Calculated properties

| Compound | Space group | Case | measured | Method | Remark | Result |
|---|---|---|---|---|---|---|
| InP | - | (110) film, about 8 Å thick | - | DFT-PBE | - | ionization energy 5.24 eV |
| GaInAlN<sub>3</sub> | C2/m | (100) slab, 7.5 Å slab | - | DFT-PBEsol | - | surface energy 2.14 J/m2 |
| I-AuBr | I41/amd | - | - | DFT-PBEsol | - | highest zone-centre vibration of the computed cell 241.7 cm⁻¹ |
| YHfZrTi | Cm | - | - | DFT-PBE | - | density of states within about 0.4 eV of the Fermi level 1.235 states/eV per atom; energy of mixing from YHfZr2 and YHfTi2 in the Pmm2 structure -1.050 meV/atom |
| auric oxide | Fdd2 | (010) slab, 9.7 Å slab | - | DFT-PBEsol | - | calculated band gap 0.19 eV |
| GaAlAsSb | P3m1 | (11-20) surface, 6.3 Å film | - | DFT-r2SCAN | - | calculated band gap 0.71 eV |
| Sc<sub>2</sub>SeTe<sub>2</sub> | P-6m2 | neutral Sc vacancy (3-fold site), 35-atom supercell, referenced to the pure elements | - | MACE-MPA-0 (machine-learned potential) | - | defect formation energy 2.37 eV |
| GeSiO<sub>4</sub> | C222<sub>1</sub> | (110) slab, 5.1 Å slab | - | HSE06@PBE | - | ionization energy 9.80 eV |
| Al<sub>3</sub>PSb<sub>2</sub> | Imm2 | Si on the Al site (next to 2 P and 2 Sb), 6.67% Si-doped | - | PW91 | - | calculated widest gap near the Fermi level 0.534 eV; calculated gap between filled and empty levels 0.000 eV |
| Ge<sub>5</sub>Si<sub>11</sub> | Pm | neutral Si-on-Ge antisite defect (site 2 of 5), 32-atom supercell | - | PBE0@PBE | - | calculated widest gap near the Fermi level 1.468 eV; calculated gap between filled and empty levels 1.468 eV |
| TiVGeSi<sub>3</sub> | C2 | (100) slab, 6.2 Å slab | - | DFT-PBE | doubtful: it includes the strain energy of another functional's geometry | surface energy 1.80 J/m2 |
| MgCd<sub>3</sub>O<sub>4</sub> | Pm | - | - | DFT-PBEsol | - | volume 15.1 Å³/atom |
| scandium diboride | Cmmm | - | - | revPBE | - | density of states within about 0.4 eV of the Fermi level 0.290 states/eV per atom |
| NbGaC<sub>2</sub> | P-3m1 | (11-20) slab, 7.0 Å slab | - | DFT-PBE | - | work function 4.30 eV |
| TiVSi4 | Amm2 | (010) surface, 5.1 Å film | - | DFT (LDA) | - | work function 4.75 eV |
| FeMoSi<sub>2</sub> | - | thin (001)-oriented layer, roughly 9 angstroms thick, using the ordered phase's crystallographic axes | - | DFT-PBE | - | density of states within about 0.2 eV of the Fermi level 0.898 states/eV per atom; spin polarisation near the Fermi level -14.25 %; largest spin moment on one atom 1.472 μB |
| trigonal tellurium | - | (0001) slab, 8.0 Å slab | - | DFT-PBEsol | - | surface energy 0.75 J/m2 |
| Hf<sub>4</sub>CN<sub>3</sub> | Pm-3m | - | - | optB88-vdW | - | density of states within about 0.4 eV of the Fermi level 0.277 states/eV per atom |
| Sc8AlInN10 | P-1 | - | - | DFT-r2SCAN | - | hole mass (harmonic mean over directions) 0.485 m_e |
| fct iron platinum | - | (101) slab, 4.4 Å slab | - | DFT-PBE | doubtful: it includes the strain energy of another functional's geometry | surface energy 1.89 J/m2 |
| wurtzite cadmium telluride | P6<sub>3</sub>mc | - | CdTe (P63mc): band gap = 1.47 eV (film, UV-Vis absorption) | DFT-PBE | - | calculated band gap 0.62 eV |
| zinc blende silver(I) iodide | - | - | volume = 34.31 Å³/atom (diffraction) | PET-OMat-S (machine-learned potential) | - | volume 36.4 Å³/atom |
| TaNbC<sub>2</sub> | R-3m | - | - | MACE-MPA-0 (machine-learned potential) | - | energy of formation -0.59 eV/atom |
| GeSb<sub>2</sub>SeTe<sub>3</sub> | - | neutral Te vacancy (next to 3 Ge and 3 Sb) in a sheet, 28-atom supercell | - | DFT-PBEsol | doubtful | electron affinity 4.73 eV |